{"formula": "Zr2VS4Se2", "sg": "P3m1", "case": "at 4 GPa", "xc": "r2SCAN+D3(BJ)", "magnetization M [Bohr magnetons per atom]": 0.11}
{"formula": "B1 zinc(II) oxide", "xc": "mBJ", "calculated lowest direct bandgap [eV]": 4.377, "experiment": "ZnO (wurtzite, P63mc): band gap 3.2 eV"}
{"formula": "lithium carbodiimide", "sg": "I4/mmm", "case": "(001) biaxial strain, ε = -0.5%", "xc": "GGA-PBEsol", "hole eff. mass (directional harmonic avg.) [m_e]": 1.095, "strain energy per atom [meV per atom]": 0.172, "average of the two in-plane principal stresses (tension taken as positive) [GPa]": -0.351}
{"formula": "PbFBr", "sg": "Cmcm", "xc": "TASK", "remark": "doubtful", "hole eff. mass (directional harmonic avg.) [m_e]": 0.629}
{"formula": "ZrTeBrI", "sg": "R3m", "xc": "DFT-LDA", "formation energy per atom [eV atom⁻¹]": -0.83}
{"formula": "Sr3CaO12", "sg": "C2", "xc": "SevenNet-l3i5 (machine-learned potential)", "remark": "doubtful: it relaxed to a cell whose proportions differ from the given one's by over 8%", "atomic volume [Å³ per atom]": 14.6}
{"formula": "TaPd", "sg": "P4/nmm", "xc": "vdW-DF3-opt1", "compression modulus [GPa]": 223}
{"formula": "C12H16Cl2AuN4O2", "sg": "P-1", "xc": "GGA-PBEsol", "remark": "doubtful: it includes the strain energy of another functional's geometry", "formation energy per atom [eV atom⁻¹]": -0.19}
{"formula": "CsSnBr3", "sg": "P4/mbm", "case": "+1.5% biaxial strain in the (001) plane", "xc": "HSE", "atomic volume [Å³ per atom]": 40.7}
{"formula": "Ni2NbGe2", "sg": "I4/mmm", "xc": "RPA@r2SCAN", "formation energy per atom [eV atom⁻¹]": -0.26}
{"formula": "Zr5NiZn4", "sg": "P4/mmm", "case": "-0.8% biaxial strain in the (001) plane", "xc": "r²SCAN", "a-axis lattice constant [Å]": 3.268, "unit-cell parameter c [Å]": 16.71, "calculated density [g/cc]": 7.224, "mean nearest-neighbour distance [Å]": 2.842, "shortest Ni nearest-neighbour distance [Å]": 2.785, "maximum first-shell Ni–neighbour separation r_max [Å]": 2.785}
{"formula": "CdCo2AsP", "sg": "I4mm", "xc": "HSE", "remark": "doubtful", "atomic volume [Å³ per atom]": 14.4}
{"formula": "tetragonal potassium niobium oxide", "case": "(110) biaxial strain, ε = +2%", "xc": "HSE", "calculated band gap [eV]": 2.91}
{"formula": "scandia", "sg": "Pbcn", "xc": "SevenNet-0 (machine-learned potential)", "formation energy per atom [eV atom⁻¹]": -3.54, "experiment": "Sc2O3 (Ia-3): formation enthalpy -1908 kJ/mol (298 K, Kubaschewski thermochemical tables)"}
{"formula": "Sc4Ag2HgAl", "sg": "R-3m", "xc": "DFT-LDA", "remark": "doubtful: it includes the strain energy of another functional's geometry", "formation energy per atom [eV atom⁻¹]": -0.45}
{"formula": "Mn2Fe3Co2", "sg": "Cm", "case": "[010], [001] shear strain component = +1.8%", "xc": "GGA-PBEsol", "magnetization M [Bohr magnetons per atom]": 1.70}
{"formula": "Mg2HgCdSe4", "sg": "P3m1", "xc": "PBEsol+D3", "atomic volume [Å³ per atom]": 27.1}
{"formula": "In5N2PAs2", "sg": "R3m", "xc": "PET-MAD-S 1.6 (machine-learned potential)", "G_VRH [GPa]": 31.75, "isotropic Young's modulus in the Voigt–Reuss–Hill (VRH) scheme [GPa]": 83.76, "elastic stiffness coefficient c11 [GPa]": 120.3, "elastic stiffness coefficient c12 [GPa]": 51.70, "elastic stiffness coefficient c13 [GPa]": 49.28, "elastic stiffness coefficient c33 [GPa]": 156.6}
{"formula": "Mg3Zn3SeTe5", "sg": "P3m1", "xc": "DFT-LDA", "hole eff. mass (directional harmonic avg.) [m_e]": 0.337}
{"formula": "CFC-12", "sg": "Fdd2", "xc": "r2SCAN+D3(BJ)", "remark": "doubtful", "a-axis lattice constant [Å]": 10.06, "experiment": "a = 10.168, b = 14.964, c = 5.1 Å (1.5 K, powder neutron diffraction, on the paper's own axes)"}
{"formula": "Cs2KTiF6", "sg": "Fm-3m", "xc": "r²SCAN", "atomic volume [Å³ per atom]": 18.8, "experiment": "volume 18.93 Å³/atom (diffraction)"}
{"formula": "silicon dioxide", "sg": "P212121", "case": "+2% biaxial strain in (010), no Poisson relaxation", "xc": "HSE06+BSE", "exciton binding energy (lowest direct state) [eV]": 1.309, "index of refraction at 589 nm (excitons included)": 1.542, "experiment": "unstrained SiO2 (cristobalite): refractive index 1.487 (at 589 nm); unstrained SiO2 (α-quartz, P3121): exciton binding energy 0.6 eV (single crystal, approximate, absorption edge minus first exciton peak)"}
{"formula": "Mg3Hg5S8", "sg": "R3m", "case": "external pressure of 1 GPa", "xc": "r²SCAN", "atomic volume [Å³ per atom]": 24.4}
{"formula": "Pb5S4Se", "sg": "I4/m", "xc": "GGA-PBEsol", "compression modulus [GPa]": 59}
{"formula": "zirconium monosilicide", "sg": "Cmmm", "case": "at the lattice parameters of NbSi", "xc": "r²SCAN", "electronic density of states near the Fermi level (within about 0.2 eV) [states/eV per atom]": 0.451, "average electron speed at the Fermi level [10⁵ m/s]": 4.975}
{"formula": "CuAlSTe", "sg": "Ama2", "xc": "MACE-MPA-0 (machine-learned potential)", "transverse acoustic velocity vT in polycrystalline form [km s⁻¹]": 2.094, "Debye temperature (elastic) [K]": 245.3}
{"formula": "Pb3Zn4S7", "sg": "Cm", "xc": "PET-OMAD-S (machine-learned potential)", "remark": "without LO-TO splitting", "top zone-centre optical mode [1/cm]": 337}
{"formula": "Pb3Cu2Zn2P4", "sg": "P-3m1", "xc": "AM05", "electronic density of states near the Fermi level (within about 0.4 eV) [states/eV per atom]": 0.221}
{"formula": "Sr4AuCu3", "sg": "Pmm2", "case": "at the lattice parameters of Ca4AuCu3", "xc": "GGA-PBEsol", "electronic density of states near the Fermi level (within about 0.2 eV) [states/eV per atom]": 0.546}
{"formula": "Ag2CuAl2", "sg": "I4/mmm", "xc": "HISS", "frequency of the lowest Γ-point optical mode (negative values denote imaginary frequencies) [1/cm]": 88.78}
{"formula": "Ba2LaRuO6", "sg": "R-3", "xc": "r2SCAN0", "magnetization M [Bohr magnetons per atom]": 0.30}
{"formula": "Ni2Se3S", "sg": "C2/m", "case": "(010) biaxial strain, ε = +0.75%", "xc": "r2SCAN+D3(BJ)", "electronic density of states near the Fermi level (within about 0.4 eV) [states/eV per atom]": 0.446, "strain energy per atom [meV per atom]": 0.675, "average of the two in-plane principal stresses (tension taken as positive) [GPa]": 0.958}